Computed values

Within DFT (PBEsol), orthorhombic Fe₂Mn in Cmcm is found to have a calculated band gap of 0.0 eV.
rhombohedral InK₂SbI₆ in R3 was studied in vdW-DF-C09, where its calculated band gap equals 1.0 eV.
Within HSE06 hybrid DFT, rhombohedral AlIn₃GaN₅ in R3m (uniaxial strain ∥ [112̄0]: -0.75%) is found to have a calculated band gap of 1.1 eV.
Within WC, hexagonal NiCaPH in P6₃mc is found to have a calculated band gap of 0.0 eV.
trigonal CsScSe₂O₈ in P3̄m1 was studied in DD-RSH-CAM, where its calculated band gap equals 8.7 eV.
orthorhombic Pd₅Mo₃ in Pmm2 was studied in r2SCAN meta-GGA, where its calculated band gap equals 0.0 eV.
Within rVV10, monoclinic C₁₀Br₈N₂ in P2₁/c (P = 3 GPa) is found to have a calculated band gap of 1.9 eV.
Within HSE06 hybrid DFT, tetragonal ZnHg₂MgTe₄ in P4̄m2 (uniaxial strain ∥ [001]: +0.5%) is found to have a calculated band gap of 1.1 eV.
monoclinic NbBi₂KSe₆ in C2/m was studied in HSE06 hybrid DFT, where its calculated band gap equals 0.6 eV.
In5BP2As4 in P4mm was studied in DFT (PBEsol), where its calculated band gap equals 0.0 eV.
Hf3Pt2NiSi3 in Imm2 was studied in r²SCAN0, where its calculated band gap equals 1.9 eV.
monoclinic lanthanum zirconate (La₂Zr₂O₇) in C2/m was studied in HSE06 hybrid DFT, where its calculated band gap equals 5.7 eV.
Within HSEsol, monoclinic CH₅NS₂ in Pc (P = 4 GPa) is found to have a calculated band gap of 2.1 eV.
Mg3Hg2STe4 in R3m (+3% uniaxial strain along [1-100], other dimensions held) was studied in HSE06 hybrid DFT, where its calculated band gap equals 1.0 eV.
Within DFT-LDA, triclinic C₂₈H₂₆N₄S₄ in P1̄ is found to have a calculated band gap of 0.7 eV.
tetragonal Pb₂Ru₂Sr in I4/mmm was studied in PBEsol+SOC, where its calculated band gap equals 0.0 eV.
Within HSE06 hybrid DFT, CdP2 in Pna21 (+2% biaxial strain in the (100) plane) is found to have a calculated band gap of 2.0 eV. Measurements on unstrained CdP2 (P43212) find a band gap of 2.02 eV (single crystal, 293 K).
Within DFT-LDA, rhombohedral silver indium selenide (AgInSe₂) in R3̄m (uniaxial strain ∥ [112̄0]: +2%) is found to have a calculated band gap of 0.0 eV. In the lab, unstrained AgInSe2 (chalcopyrite, I-42d) shows a band gap of 1.24 eV.
tetragonal titanium tritelluride (TiTe₃) in P4/mmm was studied in HSE12s, where its calculated band gap equals 0.0 eV.
Within DD-PBE0, triclinic C₇H₃ClN₂O₂ in P1̄ (P = 1.5 GPa) is found to have a calculated band gap of 5.0 eV.
rhombohedral Cd₇STe₆ in R3m (+0.5% (0001) biaxial strain) was studied in HSE06 hybrid DFT, where its calculated band gap equals 1.2 eV.
trigonal HgB₂C₈N₈ in P3̄m1 was studied in DD-r²SCANH, where its calculated band gap equals 8.7 eV.
Within r²SCAN+rVV10, tetragonal CClN in P4/nmm is found to have a calculated band gap of 6.4 eV.
Within HSE06 hybrid DFT, hexagonal Ga₃Pd₂Gd in P6/mmm is found to have a calculated band gap of 0.0 eV.
orthorhombic bromine (Br) in Cmce was studied in r²SCANh, where its calculated band gap equals 2.7 eV.
Within TM, cubic CoRhMnSi in F4̄3m (-3% (001) biaxial strain) is found to have a calculated band gap of 0.0 eV.
rhombohedral Ga₄B₃As₇ in R3m (+2% (0001) biaxial strain) was studied in evGW0@r²SCAN, where its calculated band gap equals 0.8 eV.
tetragonal Pt₆CrNb in P4/mmm was studied in DFT-LDA, where its calculated band gap equals 0.0 eV.
Within AM05, tetragonal Li₂MgSiTe₄ in I4̄2m is found to have a calculated band gap of 1.5 eV.
monoclinic C₁₀H₂₂Cl₄Se₂Sn in C2/c (P = 0.5 GPa) was studied in r²SCAN+rVV10, where its calculated band gap equals 3.3 eV.
orthorhombic Ta₅C₆ in Cmmm (lattice fixed to that of Ta₅B₆) was studied in BLYP, where its calculated band gap equals 0.0 eV.
Within HSE06 hybrid DFT, tetragonal Mo₂CdCaO₈ in I4̄ is found to have a calculated band gap of 4.1 eV.